Calculated properties

According to PBE, CuZr [R-3m] (on the lattice of TiCu) has a DOS within ~0.2 eV of EF of 0.839 states/eV per atom and an average Fermi velocity of 4.516 10⁵ m/s.
At the PBE level, Al2FeLa3O9 [P-3m1] shows an average volume per atom of 12 Å^3/atom.
At the r2SCAN level, fluorite-type Al2Cu [Fm-3m] (-3% biaxial strain in the (001) plane) shows a DOS within ~0.2 eV of EF of 0.265 states/eV per atom, an average Fermi velocity of 11.43 10⁵ m/s, a strain energy per atom of 17.55 meV atom⁻¹ and a mean in-plane stress (negative in compression) of -6.246 GPa.
According to PBEsol, Li2VNbO6 [R-3] (remark: doubtful) has a directional harmonic mean hole mass ⟨1/mh*⟩⁻¹ of 0.850 m₀.
At the r2SCAN level, LiNiGe2O6 [C222] shows a maximum atom-resolved spin moment of 1.990 Bohr magnetons.
At the LDA level, orthorhombic germanium(II) sulfide (+1.2% biaxial strain in the (100) plane) shows an average volume per atom of 19 Å^3/atom. Experiment gives unstrained GeS (Pnma) a volume of 20.48 Å³/atom (diffraction).
At the GW (G0W0@PBE) level, h-BN [P63/mmc] (+2% uniaxial strain along [11-20], other dimensions held) shows a calculated min. direct gap of 5.007 eV. Experiment gives BN (hexagonal (layered), P63/mmc) a smallest direct gap of 6.42 eV (film, 300 K, photocurrent excitation spectroscopy).
At the PBEsol level, Co2RhRu [P3m1] (-1.5% biaxial strain in the (0001) plane) shows a lattice constant a of 2.579 Å, a unit-cell parameter c of 8.254 Å, a ρ of 11.24 g/cm³, an average nearest-neighbor distance of 2.485 Å, a smallest first-neighbour distance of cobalt of 2.422 Å and a longest Co bond length in the first coordination shell of 2.579 Å.